FeSi2 (Cmce) was studied in HSE06+D3, where its volume equals 12 Å³/atom. As measured, FeSi2 (Cmce) has a volume of 12.54 Å³/atom (diffraction). Within rev-vdW-DF2, perovskite praseodymium scandate is found to have a volume of 13 Å³/atom. In the lab, it shows a volume of 13.01 Å³/atom (298 K, diffraction). Cs5P5Se12 (P-4) was studied in DFT (PBE), where its lattice constant a equals 14.364 Å and its lattice constant c equals 7.748 Å. When Cs5P5Se12 (P-4) is measured, a = 13.968, c = 7.546 Å (292 K, diffraction). hübnerite (manganese(II) tungstate) was studied in RPBE (remark: without LO-TO splitting), where its top optical phonon equals 799 cm-1. In the lab, it shows a highest zone-centre phonon of 885 cm⁻¹ (Raman and IR spectroscopy). CuN3 (I41/a) was studied in B3LYP, where its electronic permittivity equals 2.55. zircon-type yttrium arsenate (r2SCAN-optimized structure) was studied in r²SCAN0, where its calculated least direct gap equals 7.29 eV. Within r²SCAN+rVV10, corundum-type Mg4Nb2O9 is found to have a cohesive energy of 6.14 eV per atom. Ba2BiInS5 (Cmc2_1) was studied in BLYP, where its energy of formation equals -1.3 eV/atom.